Calculations on rhombohedral NaLiPNbS₆ (space group R3) with PBE (remark: doubtful: the cell and its end members may not have kept one structure) yield an energy of mixing from Li2PNbS6 and Na2PNbS6 in the R3 structure of -6.523 meV/atom.

Calculations on the (110) face of cubic magnesium telluride (space group F4̄3m) (4.6 Å slab) with HSE06@PBE yield an ionization potential of 6.46 eV.

Calculations on monoclinic In₂Ga₂PSb₃ (space group Cm) with MACE-MPA-0 (machine-learned potential) yield a volume of 30.4 Å³ per atom.

Calculations on a substitutional aluminum impurity at the silicon site (Al_Si) in monoclinic Pd₂Ni₂SiGe₃ (space group Pm) (1 out of 4) with optB88-vdW (remark: doubtful: it includes the strain energy of another functional's geometry) yield a substitution energy of -0.63 eV.

With PBE, we obtain for a neutral bismuth vacancy (V_Bi) in a sheet of BiSbTe₃ (20-atom host supercell) (remark: doubtful: the moment doesn't fit the electron count, so bands are partly filled on this k-mesh) a net spin moment of the cell of 0.772 μB and a largest spin moment on one atom of 0.055 μB.

With PBEsol, we obtain for a neutral aluminum vacancy (V_Al) (site 3 of 3) in trigonal indium gallium aluminum nitride InGa₂Al₃N₆ (space group P3m1) (36-atom host supercell) a mean outward shift of the defect site's first shell of neighbours of 0.318 Å and a largest shift of a host atom of 0.335 Å.

With r2SCAN, we obtain for a neutral Ge vacancy in K2GeAs2 (space group Ibam) (30-atom cell) a net spin moment of the cell of 4 μB and a largest spin moment on one atom of 0.339 μB.

With r2SCAN, we obtain for the (112̄0) face of α-nickel monosulfide (3.4 Å slab) (remark: doubtful: it includes the strain energy of another functional's geometry) a surface energy of 0.17 J/m².

Calculations on a neutral hafnium antisite on the titanium site (Hf_Ti) (site 1 of 2) in orthorhombic ordered Hf₀.₂₅Ti₀.₇₅Si₂ (space group C222) (24-atom supercell, referenced to the pure elements) with r2SCAN (remark: doubtful: it includes the strain energy of another functional's geometry) yield a formation energy of 0.53 eV.

With LDA, we obtain for hexagonal ordered Ta₀.₅Nb₀.₅N (space group P6̄m2) (remark: without LO-TO splitting) a highest zone-center phonon frequency of 630 cm⁻¹.

With PBEsol, we obtain for rhombohedral gallium indium oxide GaInO₃ (space group R3̄) a static dielectric constant of 14.1.

With PBEsol, we obtain for the (110) face of cubic europium hexaboride (space group Pm3̄m) (14.6 Å slab) a surface energy of 3.15 J/m².

With r2SCAN+D3(BJ), we obtain for a substitutional arsenic impurity at the sulfur site (As_S) (3-fold site) in monoclinic antimony(III) sulfide (space group C2/m) (1 out of 18) (remark: doubtful) a lattice constant a of 14.44 Å.

Calculations on the (100) face of orthorhombic titanium platinum nickel silicide Ti₂PtNiSi₂ (space group Pmn2₁) (5.6 Å slab) with r2SCAN yield a mean distance to the nearest neighbour of 2.388 Å, a distance between the film's outermost nuclei of 4.133 Å and a shortest distance between two atoms of 2.215 Å.

With rSCAN, we obtain for a 2D sheet of niobium molybdenum tungsten selenide Nb₂MoWSe₈ (remark: doubtful: it includes the strain energy of another functional's geometry) a formation energy of -0.82 eV per atom.

With PBE, we obtain for A15 Mo3Al (space group Pm-3n) a density of states within about 0.4 eV of the Fermi level of 0.450 states/eV per atom.

With PBEsol, we obtain for a slab model of the (010) surface of digallium triselenide (t ≈ 12 Å, outermost Se atoms replaced with Te) an ionization potential of 5.17 eV.

Calculations on a substitutional arsenic atom (As_Te) (site 2 of 2) in monoclinic tellurium (space group C2) ((112̄0)-oriented, in-plane biaxial strain of +1.5%, 1 of 24 sites doped) with PBEsol yield a calculated gap between filled and empty levels of 0.000 eV.

Calculations on tetragonal barium zirconium titanium oxide Ba₂ZrTiO₆ (space group P4mm) with r2SCAN yield a calculated widest gap near the Fermi level of 2.856 eV and a calculated gap between filled and empty levels of 2.856 eV. Experiment gives Ba2ZrTiO6 (alloy, Pm-3m) a band gap of 3.3 eV (diffuse reflectance).

With optB88-vdW, we obtain for the (0001) face of trigonal intermetallic Al₂Cu (space group P3̄m1) (6.2 Å slab) (remark: doubtful: it includes the strain energy of another functional's geometry) a surface energy of 1.16 J/m².

With PBE, we obtain for orthorhombic barium silver tin selenide BaAg₂SnSe₄ (space group I222) a lattice constant a of 7.149 Å, a lattice constant b of 7.716 Å, a lattice constant c of 8.589 Å, a density of 5.521 g/cm³, a mean distance to the nearest neighbour of 2.683 Å and a shortest distance between two atoms of 2.566 Å. In experiments on it, a = 7.115, b = 7.499, c = 8.338 Å (298 K, diffraction, on the paper's own axes) and the density is 5.941 g/cm³ (orthorhombic, X-ray density).

With PBEsol, we obtain for the (001) surface of MnS2 (space group Pa-3) (5.4 Å film) a mean distance to the nearest neighbour of 2.210 Å, a distance between the film's outermost nuclei of 4.245 Å and a shortest distance between two atoms of 2.207 Å.

Calculations on rhombohedral intermetallic Co₂Ni₂Cu (space group R3̄m) with LDA (remark: doubtful: it includes the strain energy of another functional's geometry) yield a formation energy of 0.07 eV per atom.

With PET-OMAD-S (machine-learned potential), we obtain for a neutral aluminum vacancy (V_Al) in trigonal calcium aluminum arsenide CaAlAs (space group P3m1) (27-atom supercell, referenced to the pure elements) a formation energy of 0.12 eV.